Calculated properties

formula; symmetry; system; method; remark; result; experiment
USb; Pm-3m, no. 221; (110) slab, 7.8-Å-thick slab; r²SCAN; -; total magnetic moment per atom 1.56 μB/atom; -
Ti6BP2; P-62m, no. 189; (10-10) slab, 16.9-Å-thick slab; PBEsol; -; calculated VBM–CBM gap 0.00 eV; -
YAuSi; P63mc; neutral Au vacancy, 24-atom cell; PBEsol; -; near-Fermi-level density of states (DOS, window half-width ≈ 0.4 eV) 0.383 states/eV per atom; -
La2Ir2Al2Ga; C2/m, no. 12; -; PET-OMAD-S (machine-learned potential); -; "polycrystalline shear wave velocity 1.879 km s⁻¹; Debye temperature Θ_D from the average sound velocity 230.6 K"; -
MgCu2GeO4; I-4, no. 82; -; vdW-DF-C09; -; atomic volume 12.0 A^3/atom; -
VNi; P4/nmm, no. 129; (100) slab, 8.8-Å-thick slab; MEAM (force field); -; surface energy per unit area 2.48 J/m^2; -
Mo2V2S3Te5; P3m1, no. 156; In_Mo center (site 1 of 2), 1 out of 6; r2SCAN+rVV10; -; "near-Fermi-level density of states (DOS, window half-width ≈ 0.4 eV) 0.337 states/eV per atom; spin polarization around the Fermi energy 8.81 %; net μ_spin per cell 8.761 μB; maximum spin magnetic moment on a single atom 1.277 μB"; -
ZrAu6Ag; C2/m, no. 12; V_Au^× center (next to 2 Ag, 8 Au and 2 Zr), vs. pure elements, 32 atoms/cell; optPBE-vdW; doubtful: it includes the strain energy of another functional's geometry; formation enthalpy 0.80 eV; -
Rh2NiAl3; P4/mmm, no. 123; (101) slab, 11.2-Å-thick slab; r²SCAN; -; surface energy per unit area 2.52 J/m^2; -
Ge2Si; Cm; neutral Ge vacancy (site 4 of 8), 72-atom cell, Ge-rich; PET-OMat-S (machine-learned potential); -; formation enthalpy 2.59 eV; -
Rh3Sn7; Im-3m, no. 229; V_Sn^× center (7-fold site), 40-atom host supercell, Sn-rich regime; PBEsol; doubtful; formation enthalpy 0.68 eV; -
FePtNi; C2, no. 5; -; PBEsol; without LO-TO splitting; highest phonon wavenumber at q = 0 (without LO–TO splitting) 259 cm-1; -
Ca2FeSbO6; P2_1/c, no. 14; Fe_Ca^× center, vs. pure elements, 40 atoms/cell; GAM; "not the ground state; doubtful: it includes the strain energy of another functional's geometry"; formation enthalpy 4.37 eV; -
ilmenite CdSnO3; R-3, no. 148; Hg_Cd center, 1 out of 8; HISS; -; "calculated maximum gap around the Fermi energy 3.669 eV; calculated ε(lowest unoccupied) − ε(highest occupied) 3.669 eV"; undoped CdSnO3 (ilmenite, R-3): band gap = 3.07 eV
La2Cu3Pd3Ni4; Cmmm, no. 65; -; SCAN+rVV10; doubtful: it includes the strain energy of another functional's geometry; ΔH_f -0.34 eV atom⁻¹; -
Ni2Ge3O8; C2/m; -; HSE06; -; calculated VBM–CBM gap 4.05 eV; -
Mg4Rh3Ni; R-3m, no. 166; Rh_Ni^× center, vs. pure elements, 32 atoms/cell; r2SCAN+rVV10; -; formation enthalpy -0.52 eV; -
Mg2Ir3Zn3; Amm2; (010) surface, 17.8 Å film; HSE06; doubtful: it includes the strain energy of another functional's geometry; surface energy per unit area 1.54 J/m^2; -
PtPd3P; C2/m; -; PBEsol; without LO-TO splitting; highest phonon wavenumber at q = 0 (without LO–TO splitting) 344 cm-1; -
Ba2H2BrCl3; Pm, no. 6; -; WC; -; calculated VBM–CBM gap 5.10 eV; -
LiBaP; P-6m2, no. 187; La_Ba center, 1 out of 8; r²SCAN; -; ΔE_sub 0.21 eV; -
wurtzite BN; -; Cl_N center, with 2.78% chlorine; DD-r2SCANH; doubtful: the cell's symmetry or starting geometry may have kept it from a lower structure; "calculated maximum gap around the Fermi energy 4.930 eV; calculated ε(lowest unoccupied) − ε(highest occupied) 1.108 eV; net μ_spin per cell 2 μB; maximum spin magnetic moment on a single atom 0.168 μB"; undoped BN (hexagonal (α-BN), P63/mmc): band gap = 6.0 eV (approximate)
NbSn2; Fddd, no. 70; -; HSE06; -; calculated VBM–CBM gap 0.00 eV; band gap = 0 eV (a metal, no gap)
CrGa2Sb2; Ibam, no. 72; (010) slab, 5.8-Å-thick slab; r²SCAN; -; "near-Fermi-level density of states (DOS, window half-width ≈ 0.2 eV) 0.288 states/eV per atom; maximum spin magnetic moment on a single atom 2.443 μB"; -
Ta2Cr2O11; R-3m, no. 166; -; N12-SX; -; calculated min. direct gap 3.225 eV; -
post-perovskite MgGeO3; -; Mo_Ge center, 1 out of 6; r2SCAN+rVV10; doubtful: differences from other cells or methods may come from unequal k-meshes, smearings or other settings; maximum spin magnetic moment on a single atom 1.201 μB; -
Sc4GeS3; I4/mmm, no. 139; -; r²SCAN; -; near-Fermi-level density of states (DOS, window half-width ≈ 0.2 eV) 0.370 states/eV per atom; -
LaRhNiAl2; Cmme, no. 67; Ir_Rh center, 1 out of 6; PET-MAD-S 1.6 (machine-learned potential); -; ΔE_sub 0.02 eV; -
Ca7CuPt2O12; C2, no. 5; Bi_Pt center, 1 out of 4; r²SCAN; -; "net μ_spin per cell 1 μB; maximum spin magnetic moment on a single atom 0.622 μB"; -
ScZrTaO6; P4_2nm, no. 102; -; SevenNet-l3i5 (machine-learned potential); -; "G_H 87.62 GPa; Young's modulus E in the Hill approximation 228.9 GPa; elastic tensor component C11 243.2 GPa; elastic tensor component C12 171.6 GPa; elastic tensor component C13 139.2 GPa; elastic tensor component C33 413.7 GPa"; -
CdOsF6; R-3, no. 148; V_Cd^× center, 32-atom host supercell; PBEsol; -; "near-Fermi-level density of states (DOS, window half-width ≈ 0.4 eV) 0.292 states/eV per atom; spin polarization around the Fermi energy -93.96 %; net μ_spin per cell 10 μB"; -
Cs3As2Cl9; P-3m1, no. 164; K_Cs center (site 2 of 2), with 11.1% potassium; HSE06; -; "cell length a 7.562 Å; c 9.101 Å; average bond length at the dopant site (12 nearest neighbors) 3.722 Å; atomic volume change ΔΩ/Ω_0 -0.772 %"; -